Simulation summary

When Mg4ZrAg5 (#123) (+1% biaxial strain in the (110) plane) is calculated with r2SCAN, the lattice constant a is 3.178 Å, the lattice constant c is 18.35 Å, the density is 6.523 g/cm³, the mean distance to the nearest neighbour is 2.868 Å, the shortest distance from Ag to its first shell of neighbours is 2.851 Å and the longest distance from Ag to its first shell of neighbours is 3.581 Å.
When La2Ir4GaSi3 (P-4m2) is calculated with r2SCAN, the lattice constant a is 4.206 Å, the lattice constant c is 10.09 Å, the density is 11.17 g/cm³ and the mean distance to the nearest neighbour is 2.594 Å.
We ran PBEsol on Ti6CrSb2 (#38) (at 9 GPa) and found that its lattice constant a is 3.280 Å, its lattice constant b is 12.37 Å, its lattice constant c is 7.141 Å, its density is 6.678 g/cm³, its mean distance to the nearest neighbour is 2.592 Å and its shortest distance from Cr to its first shell of neighbours is 2.388 Å.
We ran r2SCAN on Ni5ZnAl2 (#65) and found that its lattice constant a is 6.671 Å, its lattice constant b is 7.352 Å, its lattice constant c is 3.677 Å, its density is 7.602 g/cm³ and its mean distance to the nearest neighbour is 2.447 Å.
Experiment gives TlFeSe2 (C2/m) a = 11.968, b = 5.48, c = 7.095 Å (powder X-ray diffraction, on the paper's own axes). When TlFeSe2 (C2/m) (-3% uniaxial strain along [010]) is calculated with r2SCAN (remark: not the ground state; doubtful), the lattice constant a is 12.07 Å, the lattice constant b is 5.096 Å, the lattice constant c is 7.126 Å, the density is 7.152 g/cm³, the mean distance to the nearest neighbour is 2.462 Å and the shortest distance from Tl to its first shell of neighbours is 3.151 Å.
We ran r2SCAN on BeHg3Se2Te2 (#25) and found that its lattice constant a is 4.267 Å, its lattice constant b is 4.321 Å, its lattice constant c is 12.59 Å, its density is 7.325 g/cm³ and its mean distance to the nearest neighbour is 2.615 Å.
We ran r2SCAN on Fe2Co4AlGa (P4/nmm) and found that its lattice constant a is 4.003 Å, its lattice constant c is 11.34 Å, its density is 8.119 g/cm³ and its mean distance to the nearest neighbour is 2.451 Å.
When HfRh4In2Si (#123) is calculated with r2SCAN, the lattice constant a is 4.277 Å, the lattice constant c is 6.838 Å, the density is 11.25 g/cm³, the mean distance to the nearest neighbour is 2.697 Å, the shortest distance from Hf to its first shell of neighbours is 2.825 Å and the longest distance from Hf to its first shell of neighbours is 3.025 Å.